First-principles data

* La3Bi6SbAs2 in C2/m, -1% biaxial strain in the (010) plane: HISS+SOC calculated band-gap energy 0.0 eV
* Sc3CuO6 in P-1, on the lattice of Gd3CuO6: M06-2X calculated band-gap energy 5.1 eV
* Al4P3As in P-4m2, +1% biaxial strain in the (001) plane: DD-RSH-CAM calculated band-gap energy 2.2 eV
* In₂GaAlO₆ in P6̄m2, no. 187, +2.4% isotropic strain within the (0001) plane: PBEsol+D3(BJ) calculated band-gap energy 1.5 eV
* CaMg₅Se₆ in C2/m, no. 12, (100) biaxial strain, ε_∥ = +1%, ε_⊥ = 0: PBE0 calculated band-gap energy 3.6 eV
* TiRhCuSn in F4̄3m, no. 216: TPSSh calculated band-gap energy 0.4 eV
* SiSH2 in Cm: r²SCAN+rVV10 calculated band-gap energy 2.3 eV
* RuCoNiAl₃ in P4mm, no. 99: SCAN calculated band-gap energy 0.0 eV
* Fr₂WOCl₅ in I4mm, no. 107, +3% isotropic strain within the (001) plane: HSE12 calculated band-gap energy 0.0 eV
* ZrV₄W in F4̄3m, no. 216: GGA-PBEsol calculated band-gap energy 0.0 eV
* ZrTiB₄ in Immm, no. 71: HSE06 calculated band-gap energy 0.0 eV
* CuAlS2 in P-4m2: TM calculated band-gap energy 1.7 eV [experiment: CuAlS2 (I-42d): band gap = 3.55 eV (as the free exciton's energy, at 10 or 77 K, by photoluminescence, on a single crystal)]
* KTlO2 in P-3m1: DD-r²SCANH calculated band-gap energy 2.7 eV
* cubic BAs in F4̄3m, no. 216, shear strain of +3.38% between the [110] and [001] directions: HSE06 calculated band-gap energy 1.7 eV [experiment: unstrained BAs (F-43m): band gap = 1.8 eV (approximate value)]
* BaCa₃Se₄ in Cmmm, no. 65: r²SCAN+rVV10 calculated band-gap energy 2.3 eV
* Ag₄Zn₂Si₂Se₃S₅ in P1, no. 1: HSE06 calculated band-gap energy 2.2 eV